r²SCAN gives Ta₂RhAu (P4/mmm) an interband ε2 (3 eV) of 13 and an interband ε2 (5 eV) of 11. r2SCAN+rVV10 predicts that La₈As₃NS₃ (R3̄m) has a field gradient Vzz (As) of 2.10 ×10²¹ V/m², a field gradient's asymmetry (As) of 0.82, a quadrupole coupling size (As) of 15.8 MHz, a highest NQR line (As) of 8.72 MHz, a field gradient Vzz (N) of -0.07 ×10²¹ V/m² and a field gradient's asymmetry (N) of 0.00. r²SCAN predicts that TiNi₄Ge (C2/m) has an electrons per atom (filled shells, Ge 4p) of 3.2 and a band centre from the Fermi level (filled shells, Ge 4p) of -4.68 eV. r²SCAN predicts that Sr₂Ag₃AuZn₄ (P4̄m2) has an energy of formation of -0.28 eV/atom. Measurements on BiTeI (P3m1) find a bulk modulus of 20.5 GPa (third-order Birch-Murnaghan fit). r2SCAN+rVV10 gives bismuth tellurium iodide (P3m1) a bulk modulus of 21 GPa. r2SCAN+rVV10 predicts that C₇H₁₃N₃O₃ (P2₁) has a mean Bader charge (C) of 0.76 e, a mean Bader charge (H) of 0.19 e, a mean Bader charge (O) of -1.27 e and a mean Bader charge (N) of -1.34 e. r²SCAN predicts that Sc₂NbCu (P4/mmm) has a reflectance (450 nm) of 49 %, a reflectance (550 nm) of 60 %, a reflectance (633 nm) of 58 % and a reflectance (650 nm) of 57 %. r2SCAN+U gives ScCrAsO₆ (P4₂nm) a mean Bader charge (Sc) of 2.14 e, a mean Bader charge (Cr) of 2.10 e, a mean Bader charge (As) of 2.90 e and a mean Bader charge (O) of -1.19 e.